Simulation summary

We ran HSE12s on MgNb$_{3}$Ir$_{2}$NiIn$_{2}$ in Amm2, orthorhombic and found that its cell volume per atom is 16.4 A^3/atom.
When Mg$_{4}$CdZnS$_{6}$ in P2/m, monoclinic (pressure: 2 GPa) is calculated with optB86b-vdW, the orientationally averaged effective hole mass (harmonic average) is 0.754 m_e.
When SrAuAs in P-6m2, hexagonal (biaxially strained by +2.4% in the (0001) plane) is calculated with r²SCAN, the out-of-plane strain normal to (0001) is -1.369 %.
We ran PBEsol on Ca2MgS3 in P-3m1 and found that its second-order elastic constant C$_{13}$ is 41.06 GPa, its second-order elastic constant C$_{33}$ is 118.7 GPa, its second-order elastic constant C$_{44}$ is 47.89 GPa, its Poisson's ratio (Voigt–Reuss–Hill average) is 0.236, its longitudinal sound speed in the polycrystalline material is 6.765 km/s and its aggregate shear-wave velocity V$_{S}$ is 3.976 km/s.
We ran HSE06 on LaYRe$_{2}$CSi$_{2}$ in Cm, monoclinic and found that its cell volume per atom is 18.0 A^3/atom.
When PbO in P63mc is calculated with rev-vdW-DF2, the G$_{H}$ is 4.87 GPa, the VRH Young's modulus is 13.80 GPa, the second-order elastic constant C$_{11}$ is 53.36 GPa, the second-order elastic constant C$_{12}$ is 50.88 GPa and the second-order elastic constant C$_{13}$ is 13.02 GPa.
When NaBiS$_{2}$ (sodium bismuth disulfide) in Cmmm, orthorhombic is calculated with PBEsol+D3(BJ) (remark: doubtful), the orientationally averaged effective hole mass (harmonic average) is 1.242 m_e.
When D019 Fe$_{3}$Sn in P6$_{3}$/mmc, hexagonal is calculated with PBEsol, the average DOS within approximately ±0.2 eV of the Fermi level is 0.646 states/eV per atom, the degree of spin polarisation around E$_{F}$ is -8.24 % and the largest single-site spin moment (m$_{max}$) is 2.212 μ_B. In the lab, Fe3Sn (P63/mmc) shows an ordered moment of 2.2 μB (for Fe, saturation magnetisation).
When Hf$_{6}$NO in R-3, rhombohedral (pressure: 3 GPa) is calculated with r²SCAN, the lattice parameter a is 5.526 Å, the lattice parameter c is 15.37 Å, the D$_{calc}$ is 13.49 g/cc, the average nearest-neighbor distance is 2.215 Å, the minimum first-shell distance around O is 2.242 Å and the maximum distance from O to its first-shell neighbors is 2.242 Å.
We ran MACE-MPA-0+D3(BJ) (machine-learned potential) on KGaC$_{2}$O$_{6}$ in R-3, rhombohedral and found that its cell volume per atom is 12.1 A^3/atom.
When WTeO$_{6}$ in P2/m, monoclinic is calculated with PET-OMat-S (machine-learned potential), the energy relative to the ordered Cmmm structure is 6.748 meV per atom.
When Zr2CuAsP in P3m1 (at 7.5 GPa) is calculated with PBEsol, the cell volume per atom is 16.0 A^3/atom.